SevenNet-l3i5 (machine-learned potential) predicts that ZnO [P42/mnm] (at 6 GPa) (remark: without LO-TO splitting) has an ω_max(Γ) of 570 cm-1. As measured, ZnO (P63mc) at ambient pressure has a highest zone-centre phonon of 551.7 cm⁻¹ (single crystal, 10 K, inelastic neutron scattering).
SevenNet-0+D3(BJ) (machine-learned potential) predicts that stannite Cu₂HgGeS₄ (under uniaxial strain of +2.25% in the [110] direction) has a mean atomic volume of 20 Å³ per atom. As measured, unstrained Cu2HgGeS4 (I-42m) has a volume of 19.84 Å³/atom (diffraction).
PBE+D2 predicts that TlI-type AgCl [Cmcm] (remark: doubtful: it includes the strain energy of another functional's geometry) has an E_form of -0.4 eV/atom. Experimentally, AgCl (cubic, Fm-3m) has a formation enthalpy of -127 kJ/mol, or -0.6581 eV/atom (298 K).
LDA gives Ga4PAsSb2 [I-4] an E_form of -0.2 eV/atom.